We ran DFT (r2SCAN) on CuGeAs2 in No. 122 and found that its volume is 21.2 Å³/atom.
When Co2YSiSb in No. 107 is calculated with mBEEF, the volume is 16.6 Å³/atom.
When chalcopyrite copper gallium sulfide is calculated with HISS+SOC, the volume is 18.7 Å³/atom. In experiments on it, the volume is 18.75 Å³/atom (diffraction).
When strontium triarsenide (SrAs3) in No. 12 is calculated with DFT-PBEsol, the highest zone-centre vibration of the computed cell is 244.8 cm⁻¹.
We ran DFT (LDA) on ordered Ca5Mg0.5Cd0.5 in No. 139 and found that its volume is 33.9 Å³/atom.
We ran PET-MAD-S 1.6+D3(BJ) (machine-learned potential) on MgCdZn2Te4 in P-42m and found that its shear modulus (Hill average) is 18.22 GPa, its Young's modulus (Hill average) is 48.02 GPa, its elastic constant C11 is 57.59 GPa, its elastic constant C12 is 35.86 GPa, its elastic constant C13 is 36.35 GPa and its elastic constant C33 is 62.63 GPa.
When Co2HfB2 in No. 139 is calculated with DFT (r2SCAN), the lattice constant a is 3.437 Å, the lattice constant c is 8.468 Å, the density is 10.56 g/cm³ and the mean distance to the nearest neighbour is 2.136 Å.
We ran optPBE-vdW on Al2Te2BrI in Cm and found that its hole mass (harmonic mean over directions) is 0.597 m_e, its shear modulus (Hill average) is 6.58 GPa, its Young's modulus (Hill average) is 16.62 GPa and its Poisson's ratio (Hill average) is 0.263.
We ran DFT-PBEsol on Mg4La2AlInO2 in I4/mmm and found that its density of states within about 0.2 eV of the Fermi level is 0.235 states/eV per atom, its shear modulus (Hill average) is 44.42 GPa, its Young's modulus (Hill average) is 109.5 GPa, its elastic constant C11 is 142.2 GPa, its elastic constant C12 is 10.90 GPa and its elastic constant C13 is 34.26 GPa.
We ran DFT (LDA) on RhIrBaC2 in No. 119 and found that its computed band gap is 0.00 eV.
We ran MACE-MPA-0 (machine-learned potential) on A15 PtMo3 and found that its volume is 15.7 Å³/atom. Measurements on PtMo3 (Pm-3n) find a volume of 15.50 Å³/atom (diffraction).
When ZnBeSe2 in No. 33 (at 1.5 GPa) is calculated with hybrid DFT (HSE06), the computed smallest direct gap is 3.778 eV.
When MgZn4S4Se in R3m is calculated with DFT (LDA), the hole mass (harmonic mean over directions) is 0.406 m_e.
We ran hybrid DFT (HSE06) on ordered Cd0.5Hg0.25Mg0.25S in No. 25 and found that its volume is 24.9 Å³/atom.
We ran MACE-MPA-0 (machine-learned potential) on B3As2Sb in No. 44 (+3% uniaxial strain along [010], other dimensions held) and found that its energy relative to the unstrained cell is 9.986 meV/atom and its uniaxial stress, positive in tension is 6.702 GPa.
When silver hexafluoroantimonate (AgSbF6) in No. 148 is calculated with DFT-PBEsol, the density is 4.036 g/cm³, the mean distance to the nearest neighbour is 1.977 Å, the shortest distance from F to its first shell of neighbours is 1.914 Å and the longest distance from F to its first shell of neighbours is 1.914 Å. As measured, AgSbF6 (KSbF6 type, cubic, Ia-3) has a density of 4.75 g/cm³ (pycnometry).
When ordered Al0.5Ga0.5VO4 in No. 8 is calculated with hybrid DFT (HSE06), the mean distance from Al to its 6 nearest neighbours is 1.905 Å and the mean distance from Ga to its 6 nearest neighbours is 1.959 Å.
We ran PBEsol+DMFT on CrLaSi2 in No. 63 (remark: not the ground state) and found that its largest lasting moment of a d shell in the paramagnet is 3.158 μB and its largest instantaneous moment of a d shell is 3.504 μB.
When Ag3PSe4 in No. 215 is calculated with DFT-PBEsol, the Poisson's ratio (Hill average) is 0.409, the longitudinal speed of sound in a polycrystal is 3.555 km/s, the transverse speed of sound in a polycrystal is 1.394 km/s and the elastic Debye temperature is 162.4 K.
We ran DFT (r2SCAN) on ordered Ge0.25Si0.75 in No. 59 (+3% biaxial strain in the (001) plane, other dimensions held) and found that its energy relative to the unstrained cell is 23.16 meV/atom and its mean in-plane stress, positive in tension is 5.695 GPa.
We ran PET-OMat-S (machine-learned potential) on Cu2CoLa in No. 160 (remark: without LO-TO splitting) and found that its highest zone-center phonon is 240 cm-1.
When CuGeNS in No. 186 is calculated with hybrid DFT (HSE06) (remark: doubtful: it includes the strain energy of another functional's geometry), the formation energy is 0.75 eV/atom.
When In2GaNaBr6 in No. 148 is calculated with hybrid DFT (HSE06), the computed smallest direct gap is 2.767 eV and the hole mass (harmonic mean over directions) is 2.184 m_e.
We ran PBEsol+DMFT on LuTiSbO6 in P312 (on the lattice of LuHfSbO6) and found that its largest lasting moment of a d shell in the paramagnet is 0.019 μB and its largest instantaneous moment of a d shell is 1.134 μB.
We ran hybrid DFT (HSE06) on Al2ScSr in No. 38 and found that its volume is 25.5 Å³/atom.
When ordered Si0.5Sn0.5O2 in No. 14 is calculated with DFT (r2SCAN), the density is 5.977 g/cm³, the mean distance to the nearest neighbour is 1.816 Å, the lattice constant a is 5.264 Å, the lattice constant b is 4.535 Å, the lattice constant c is 5.279 Å and the β of the conventional cell is 111.7 °.
We ran DFT-PBEsol on ZnRu3Si2 in No. 123 and found that its lowest optical phonon at the zone centre (negative if imaginary) is 60.27 cm⁻¹.
We ran DFT-PBEsol on PtTi5 in No. 65 and found that its formation energy is -0.36 eV/atom.
When Zn3MnTe4 in No. 111 is calculated with hybrid DFT (HSE06), the magnetic moment is 0.00 μB/atom.
We ran hybrid DFT (HSE06) on ordered Cd0.2Zn0.8Se0.8Te0.2 in No. 44 (at 0.5 GPa) and found that its computed smallest direct gap is 1.657 eV.
We ran DFT (r2SCAN) on GeSi2 in No. 156 (-1.2% uniaxial strain along [0001]) and found that its energy relative to the unstrained cell is 1.785 meV/atom and its uniaxial stress, positive in tension is -2.227 GPa.
When yttrium sulfide (Y2S3) in No. 164 is calculated with SevenNet-0 (machine-learned potential), the formation energy is -2.00 eV/atom. Experiment gives Y2S3 (P21/m) a formation enthalpy of -2.446 eV/atom (298 K).